zinc-blende CdS in F-43m was studied in DFT-PBEsol, where its Voigt–Reuss–Hill shear modulus equals 17.34 GPa, its modulus of elasticity (Hill average) equals 47.59 GPa, its stiffness matrix element C11 equals 74.40 GPa, its stiffness matrix element C12 equals 55.60 GPa, its stiffness matrix element C44 equals 26.11 GPa and its Poisson's ratio (Hill) equals 0.372. Experimentally, CdS (P63mc) has a Young's modulus of 45 GPa and a Poisson's ratio of 0.364 (isotropic average of measured elastic constants). Experimentally, CdS (hexagonal, P63mc) has a shear modulus of 15 GPa (293 K, polycrystal average from single-crystal data). Lu2TaNbO8 in P2 was studied in MACE-MPA-0 (machine-learned potential), where its Voigt–Reuss–Hill shear modulus equals 53.98 GPa, its modulus of elasticity (Hill average) equals 139.5 GPa, its Poisson's ratio (Hill) equals 0.292, its polycrystalline P-wave velocity equals 4.622 km/s, its polycrystalline transverse sound velocity equals 2.506 km/s and its Debye temperature derived from elastic moduli equals 362.6 K. Sr4ZrTiMn2O12 in I4/mmm was studied in PET-OMat-S (machine-learned potential) (remark: not the ground state), where its Voigt–Reuss–Hill shear modulus equals 93.30 GPa, its modulus of elasticity (Hill average) equals 229.4 GPa and its highest Γ-point phonon frequency of the simulation cell equals 846.0 cm-1. Within GFN1-xTB (tight binding), Al4GaInP4As2 in No. 5 is found to have a Voigt–Reuss–Hill shear modulus of 29.23 GPa, a modulus of elasticity (Hill average) of 76.76 GPa, a highest Γ-point phonon frequency of the simulation cell of 398.3 cm-1, an energy relative to the composition-weighted average of GaAl2P2As and InAl2P2As in their Imm2 forms of -22.85 meV per atom, a Poisson's ratio (Hill) of 0.313 and a Vickers hardness HV from an empirical formula of 4.414 GPa. Within PBE+D3, BiRb2K in No. 216 is found to have a Voigt–Reuss–Hill shear modulus of 5.83 GPa, a modulus of elasticity (Hill average) of 14.73 GPa, a highest Γ-point phonon frequency of the simulation cell of 92.68 cm-1 and a Poisson's ratio (Hill) of 0.264. In4AlPAs4 in R3m was studied in PET-MAD-S 1.6 (machine-learned potential), where its Voigt–Reuss–Hill shear modulus equals 27.92 GPa, its modulus of elasticity (Hill average) equals 72.57 GPa, its Poisson's ratio (Hill) equals 0.299, its Vickers hardness HV from an empirical formula equals 4.216 GPa, its polycrystalline P-wave velocity equals 4.383 km/s and its polycrystalline transverse sound velocity equals 2.345 km/s. Within PET-OMat-S (machine-learned potential), SnGa2Pt9 in No. 164 is found to have a Voigt–Reuss–Hill shear modulus of 60.42 GPa, a modulus of elasticity (Hill average) of 164.7 GPa, a highest Γ-point phonon frequency of the simulation cell of 185.0 cm-1, an energy relative to the composition-weighted average of Pt3Ga and Pt3Sn in their Pm-3m forms of 2.064 meV per atom, a Poisson's ratio (Hill) of 0.363 and a polycrystalline P-wave velocity of 3.988 km/s. Within PET-OMAD-S (machine-learned potential), YIn2Ga3N6 in P31m is found to have a Voigt–Reuss–Hill shear modulus of 50.72 GPa, a modulus of elasticity (Hill average) of 135.9 GPa, a highest Γ-point phonon frequency of the simulation cell of 641.2 cm-1, an energy relative to the composition-weighted average of InGaN2 and YGaN2 in their P3m1 forms of -1.314 meV per atom and a Poisson's ratio (Hill) of 0.339. Within PET-MAD-S 1.6 (machine-learned potential), Ag2RbCsF6 in No. 97 (remark: doubtful) is found to have a Voigt–Reuss–Hill shear modulus of 21.61 GPa, a modulus of elasticity (Hill average) of 58.40 GPa, a highest Γ-point phonon frequency of the simulation cell of 416.6 cm-1, an energy relative to the composition-weighted average of CsAgF3 and RbAgF3 in their I4/mcm forms of 1.520 meV per atom, a Poisson's ratio (Hill) of 0.351 and a polycrystalline P-wave velocity of 4.190 km/s. Rb3CsSe6 in No. 8 was studied in MACE-MPA-0 (machine-learned potential) (remark: doubtful: it relaxed to a cell whose proportions differ from the given one's by over 8%), where its Voigt–Reuss–Hill shear modulus equals 6.42 GPa, its modulus of elasticity (Hill average) equals 16.49 GPa, its highest Γ-point phonon frequency of the simulation cell equals 232.8 cm-1, its energy relative to the composition-weighted average of Rb2Se3 and Cs2Se3 in their Cmc21 forms equals 0.748 meV per atom, its Poisson's ratio (Hill) equals 0.285 and its polycrystalline P-wave velocity equals 2.360 km/s. Within PET-OMat-S (machine-learned potential), Ru4NbTaSc2Si4 in No. 6 is found to have a Voigt–Reuss–Hill shear modulus of 80.68 GPa, a modulus of elasticity (Hill average) of 212.0 GPa, a highest Γ-point phonon frequency of the simulation cell of 408.8 cm-1, an energy relative to the composition-weighted average of ScTaRu2Si2 and ScNbRu2Si2 in their Pmn21 forms of -0.615 meV per atom, a Poisson's ratio (Hill) of 0.314 and a polycrystalline P-wave velocity of 6.145 km/s. Within MACE-MPA-0+D3(BJ) (machine-learned potential), MgZn3Sn2Si2O12 in R3 is found to have a Voigt–Reuss–Hill shear modulus of 46.58 GPa, a modulus of elasticity (Hill average) of 126.8 GPa, a stiffness matrix element C11 of 311.7 GPa, a stiffness matrix element C12 of 136.6 GPa, a stiffness matrix element C13 of 71.98 GPa and a stiffness matrix element C33 of 222.2 GPa. Within PET-OMat-S (machine-learned potential), CoIrSi2 in No. 4 is found to have a Voigt–Reuss–Hill shear modulus of 80.13 GPa, a modulus of elasticity (Hill average) of 215.7 GPa, a Poisson's ratio (Hill) of 0.346, a polycrystalline P-wave velocity of 5.734 km/s, a polycrystalline transverse sound velocity of 2.781 km/s and a Debye temperature derived from elastic moduli of 402.9 K. Within MACE-MPA-0 (machine-learned potential), MoWTa2P4 in No. 8 is found to have a Voigt–Reuss–Hill shear modulus of 130.7 GPa, a modulus of elasticity (Hill average) of 328.3 GPa and a Poisson's ratio (Hill) of 0.256. Al2GaInO6 in No. 146 was studied in MACE-MPA-0 (machine-learned potential), where its Voigt–Reuss–Hill shear modulus equals 98.40 GPa, its modulus of elasticity (Hill average) equals 252.1 GPa, its stiffness matrix element C11 equals 364.6 GPa, its stiffness matrix element C12 equals 155.0 GPa, its stiffness matrix element C13 equals 102.9 GPa and its stiffness matrix element C33 equals 297.5 GPa. Al3GaInSb5 in No. 8 was studied in PET-MAD-S 1.6 (machine-learned potential), where its Voigt–Reuss–Hill shear modulus equals 25.41 GPa, its modulus of elasticity (Hill average) equals 64.90 GPa, its highest Γ-point phonon frequency of the simulation cell equals 318.7 cm-1, its energy relative to the composition-weighted average of Ga2Al3Sb5 and In2Al3Sb5 in their Imm2 forms equals 2.663 meV per atom, its Poisson's ratio (Hill) equals 0.277 and its Vickers hardness HV from an empirical formula equals 3.837 GPa. Within DFT-PBE, NaKSe in No. 216 is found to have a Voigt–Reuss–Hill shear modulus of 6.88 GPa, a modulus of elasticity (Hill average) of 18.43 GPa and an energy relative to the composition-weighted average of K2Se and Na2Se in their Fm-3m forms of 49.98 meV per atom. Within MACE-MPA-0 (machine-learned potential), Zr2TiHfBa4O12 in No. 139 is found to have a Voigt–Reuss–Hill shear modulus of 90.72 GPa, a modulus of elasticity (Hill average) of 227.8 GPa, a highest Γ-point phonon frequency of the simulation cell of 783.4 cm-1, an energy relative to the composition-weighted average of Ba2HfZrO6 and Ba2TiZrO6 in their P4/mmm forms of 0.403 meV per atom, a Poisson's ratio (Hill) of 0.256 and a polycrystalline P-wave velocity of 6.526 km/s. Within DFT-PBEsol, In5PAs4 in No. 119 is found to have a Voigt–Reuss–Hill shear modulus of 27.38 GPa, a modulus of elasticity (Hill average) of 70.92 GPa, a stiffness matrix element C11 of 100.3 GPa, a stiffness matrix element C12 of 27.24 GPa, a stiffness matrix element C13 of 45.69 GPa and a stiffness matrix element C33 of 80.95 GPa. Ba3TiNb2O9 in P-3m1 was studied in SevenNet-l3i5 (machine-learned potential), where its Voigt–Reuss–Hill shear modulus equals 79.19 GPa, its modulus of elasticity (Hill average) equals 202.8 GPa, its highest Γ-point phonon frequency of the simulation cell equals 565.6 cm-1, its energy relative to the composition-weighted average of BaTiO3 and BaNbO3 in their Pm-3m forms equals -6.588 meV per atom, its Poisson's ratio (Hill) equals 0.281 and its polycrystalline P-wave velocity equals 6.441 km/s. GaThSi in No. 119 was studied in MACE-MPA-0 (machine-learned potential), where its Voigt–Reuss–Hill shear modulus equals 59.23 GPa, its modulus of elasticity (Hill average) equals 150.1 GPa, its stiffness matrix element C11 equals 160.7 GPa, its stiffness matrix element C12 equals 94.07 GPa, its stiffness matrix element C13 equals 69.26 GPa and its stiffness matrix element C33 equals 179.6 GPa. Within PET-MAD-S 1.6 (machine-learned potential), NbTaP2 in No. 44 is found to have a Voigt–Reuss–Hill shear modulus of 97.91 GPa, a modulus of elasticity (Hill average) of 246.5 GPa, a Poisson's ratio (Hill) of 0.259, a polycrystalline P-wave velocity of 5.849 km/s, a polycrystalline transverse sound velocity of 3.336 km/s and a Debye temperature derived from elastic moduli of 439.5 K. Within GFN1-xTB (tight binding), Si3GeC4 in No. 215 is found to have a Voigt–Reuss–Hill shear modulus of 130.3 GPa, a modulus of elasticity (Hill average) of 319.4 GPa, an energy relative to the composition-weighted average of SiC and GeC in their F-43m forms of -58.43 meV per atom, a Poisson's ratio (Hill) of 0.226, a Vickers hardness HV from an empirical formula of 19.67 GPa and a polycrystalline P-wave velocity of 9.974 km/s. zinc-blende AlP was studied in DFT-PBE, where its Voigt–Reuss–Hill shear modulus equals 46.85 GPa, its modulus of elasticity (Hill average) equals 118.2 GPa, its stiffness matrix element C11 equals 125.5 GPa, its stiffness matrix element C12 equals 61.31 GPa, its stiffness matrix element C44 equals 60.37 GPa and its Poisson's ratio (Hill) equals 0.262.